First-principles data

According to r2SCAN, B2 MgLa has a volume of 31.5 A^3/atom. Measurements on MgLa (Pm-3m) find a volume of 31.05 Å³/atom (diffraction).
According to PET-MAD-S 1.6 (machine-learned potential), orthorhombic BiNaS2 (space group #43) has a volume of 23.9 A^3/atom.
According to PBEsol, cubic Cu2O (space group #224) has a volume of 12.6 A^3/atom. In the lab, it shows a volume of 12.96 Å³/atom (diffraction).
According to r2SCAN, BaSrTiPbO6 (space group Pmm2) has a volume of 14.1 A^3/atom.
At the r2SCAN level, MgNi2O4 (space group I41/a) shows a volume of 9.9 A^3/atom.
According to PBE, InAl5 (space group P2/m) has a volume of 18.4 A^3/atom.
According to SevenNet-0 (machine-learned potential), alumotantite (TaAlO4) has a volume of 10.3 A^3/atom. In the lab, it shows a volume of 10.06 Å³/atom (diffraction).
According to PBE+D3(BJ), Hf2ZrS3Se3 (space group Cm) has a volume of 23.0 A^3/atom.
At the MACE-MPA-0 (machine-learned potential) level, monoclinic GaIn3PSb3 (space group #8) shows a volume of 32.0 A^3/atom.
According to MACE-MPA-0 (machine-learned potential), tetragonal NbTiO4 (space group #119) has a volume of 12.5 A^3/atom.
At the SevenNet-0+D3(BJ) (machine-learned potential) level, cubic TiCaO3 (space group #221) shows a volume of 11.5 A^3/atom. In experiments on TiCaO3 (Pnma), the volume is 11.18 Å³/atom (diffraction).
According to PBE+D3(BJ), monoclinic ordered HfSe1.5S1.5 (space group #6) has a volume of 21.4 A^3/atom.
According to PBE, Sc3Al2N5 (space group Immm) has a volume of 10.4 A^3/atom.
At the PET-MAD-S 1.6 (machine-learned potential) level, Tl3TaSe4 (space group I-43m) shows a volume of 31.7 A^3/atom.
According to MACE-MPA-0 (machine-learned potential), AlInGa2Sb4 (space group Pm) has a volume of 31.3 A^3/atom.
At the PBE+D3(BJ) level, monoclinic Mo2W2TeS3Se4 (space group #6) shows a volume of 19.4 A^3/atom.
According to PBE, tetragonal NiPt2Fe (space group #123) has a volume of 13.7 A^3/atom.
According to SevenNet-l3i5 (machine-learned potential), monoclinic Pt4PdNiGe3 (space group #6) has a volume of 15.4 A^3/atom.
At the PBEsol level, hexagonal SnVH (space group #187) shows a volume of 12.3 A^3/atom.
At the PBEsol level, Sn4Si3Ge5 (space group Cm) shows a volume of 25.7 A^3/atom.
At the PBE level, monoclinic ordered Ge1.5Sn1.5N4 (space group #6) shows a volume of 14.8 A^3/atom.
At the SevenNet-l3i5 (machine-learned potential) level, orthorhombic Hf3CN2 (space group #71) shows a volume of 12.0 A^3/atom.
According to SevenNet-0 (machine-learned potential), rhombohedral ordered NiGe0.25Si0.75 (space group #146) has a volume of 11.8 A^3/atom.
At the optB86b-vdW level, rhombohedral ScBiO3 (space group #161) shows a volume of 13.6 A^3/atom. Experimentally, ScBiO3 (C2) has a volume of 13.73 Å³/atom (diffraction).